Experimentally, the (110) surface of GaP (F-43m) has an ionisation energy of 6.01 eV ((110) face). GGA-PBEsol gives a (110) slab of zinc-blende GaP in F-43m (9.6 Å film) an E_vac − E_VBM of 5.31 eV.
rev-vdW-DF2 gives a (10-10)-cut slab of ZrGe (about 10 Å thick, with Si for the outermost Ge) a work function of 4.60 eV.
MACE-MPA-0 (machine-learned potential) predicts that Mg2CdZnO4 in P4mm has a single-crystal elastic constant C44 of 57.98 GPa.
PBE+D3 predicts that a (11-20) slab of HgZnSeTe in P3m1 (4.3 Å film) has a CBM depth below vacuum of 3.27 eV.
PET-OMat-S+D3(BJ) (machine-learned potential) gives Cd2SeS in P-4m2 an alloy formation enthalpy from the F-43m parent compounds CdS and CdSe of 5.119 meV atom⁻¹.
RPBE gives a (001) slab of FeSi-type CoSi (11.0 Å film) (remark: doubtful: it includes the strain energy of another functional's geometry) a surface energy per unit area of 1.67 J/m^2.
BLYP gives BaSrMgWO6 in F-43m a bulk elastic modulus of 119 GPa.
GGA-PBEsol predicts that a neutral Ca-on-Sb antisite (site 1 of 3) in Ca2AuAgSb4 in P-4m2 (32-atom cell) has an average outward movement of the atoms coordinating the defect site of -0.259 Å and a greatest distance moved by any host atom of 0.330 Å.
DFT-LDA gives the neutral O interstitial (O_{i}) in zinc-blende InN (32-atom cell, In-rich) (remark: doubtful: it includes the strain energy of another functional's geometry) a formation energy E_f of 0.30 eV.
PET-OMat-S (machine-learned potential) predicts that the (11-20) surface of GeSiCSn in P3m1 (5.6 Å film) has a surface energy per unit area of 0.88 J/m^2.
r²SCAN+D3(BJ) predicts that a (11-20) slab of Al5AsSb4 in R3m (8.6 Å film) has a calculated Eg (direct) of 1.380 eV.
SevenNet-0 (machine-learned potential) predicts that a (11-20) slab of CoNiGeSi3 in R3m (5.7 Å film) has a surface energy per unit area of 0.99 J/m^2.
DFT-LDA predicts that the (010) surface of TiMo in Cmmm (7.0 Å film) has a DOS near EF (about ±0.2 eV) of 1.097 states/eV per atom.
PET-OMAD-S+D3(BJ) (machine-learned potential) gives a Se atom occupying a S lattice site (SeS) in Ga2CS in R3m (1 in 7) a substitution energy E_sub of 0.73 eV.
HSE06 hybrid DFT gives ScBi2AlO6 in R3 a calculated largest energy gap near the Fermi level of 4.127 eV and a calculated electronic gap between occupied and empty levels of 4.127 eV.
rSCAN gives SnPtSe4 in C2/m a calculated VBM–CBM gap of 0.00 eV.